First-principles data

Y3GaAlSb5 in R3m by PET-OMAD-S (machine-learned potential) => formation energy -0.31 eV per atom
SrSbBiO6 in P312 by PBEsol+D4 => hole mass (harmonic mean over directions) 3.578 m_e
Pb2HfSe4 in I4/mmm by hybrid DFT (HSE06) (remark: doubtful) => electron effective mass 0.24 electron masses
GaAl3P3Sb in P3m1 by GFN1-xTB (tight binding) => elastic constant C44 17.55 GPa, Poisson's ratio (Hill average) 0.332, Vickers hardness (empirical estimate) 4.005 GPa, longitudinal speed of sound in a polycrystal 5.594 km/s, transverse speed of sound in a polycrystal 2.804 km/s, elastic Debye temperature 331.8 K
B2PSb in P-4m2 by AM05 => calculated band gap 0.52 eV
molybdenum dinitride (MoN2) in P63/mmc, -1.2% strain applied along the [11-20] axis by PET-OMAD-S (machine-learned potential) => volume 9.2 Å³ per atom
NiSi in Pmmn by DFT (LDA) (remark: without LO-TO splitting) => highest zone-center phonon 433 cm⁻¹; vs experiment: NiSi (Pnma): highest zone-centre phonon 398 cm⁻¹ (film, Raman scattering at room temperature)
SrLa2AlC in P4/mmm by r²SCAN+D4 => density of states within about 0.2 eV of the Fermi level 1.106 states/eV per atom
zinc-blende boron phosphide, -1% biaxial strain parallel to (110) by BLYP => volume 12.0 Å³ per atom; vs experiment: unstrained BP (F-43m): volume 11.77 Å³/atom (diffraction)
strontium peroxide (SrO2) in P42/mnm by DFT (PBEsol) => energy relative to the C2/c structure 80.81 meV/atom
LuAgOS in Cmme by SevenNet-0 (machine-learned potential) => shear modulus (Hill average) 23.31 GPa, Young's modulus (Hill average) 64.53 GPa, Poisson's ratio (Hill average) 0.384, longitudinal speed of sound in a polycrystal 3.935 km/s, transverse speed of sound in a polycrystal 1.707 km/s, elastic Debye temperature 222.5 K
AgGa3As2Se2 in P-4m2 by r²SCAN+D3(BJ)-ATM => hole mass (harmonic mean over directions) 0.158 m_e
HfNb3Zn4 in I4/mmm by MACE-MPA-0 (machine-learned potential) => elastic constant C44 110.2 GPa, Poisson's ratio (Hill average) 0.322, longitudinal speed of sound in a polycrystal 4.954 km/s, transverse speed of sound in a polycrystal 2.541 km/s, elastic Debye temperature 332.9 K
WMo3 in Immm by mBEEF => calculated band gap 0.00 eV
Tl2Na2TiTe4 in C222 by hybrid DFT (HSE06) => calculated smallest direct gap 2.233 eV
CaYPt2 in Fm-3m by DFT (r2SCAN) => electron-phonon coupling constant λ 0.229, electrons' mean free path at 300 K 16.57 nm
AlVO4 in F-43m by DFT (PBEsol) => formation energy -2.68 eV per atom
Ta2WTi in Fm-3m by DFT (r2SCAN) => density of states within about 0.2 eV of the Fermi level 1.398 states/eV per atom, Drude plasma energy (mean over directions) 7.528 eV, resistivity times mean free path, ρλ (mean over directions) 4.625 10⁻¹⁶ Ω m²
Au2Zn in Cmc21 by r²SCAN-L (remark: doubtful: it includes the strain energy of another functional's geometry) => formation energy -0.12 eV per atom
Rb2LiYI6 in Fm-3m, in the unit cell of Cs2LiYI6 by DSH => calculated smallest direct gap 5.404 eV
ZnAl2Se4 in P-42m, +0.75% uniaxial strain along [110] by DFT (r2SCAN) => lowest optical phonon at the zone centre (negative if imaginary) 87.58 cm⁻¹, mean electronic relative permittivity 5.683, long-wavelength refractive index (mean over directions) 2.384
Zr2InN in R-3m by MACE-MPA-0 (machine-learned potential) (remark: without LO-TO splitting) => highest zone-center phonon 425 cm⁻¹
ScBi2SbSe2Te4 in Pm by r²SCAN+D3(BJ) => electron effective mass 0.28 electron masses
Rb2Cd2F4BrCl in I4mm, P = 0.5 GPa by DFT (r2SCAN) (remark: without LO-TO splitting) => highest zone-center phonon 431 cm⁻¹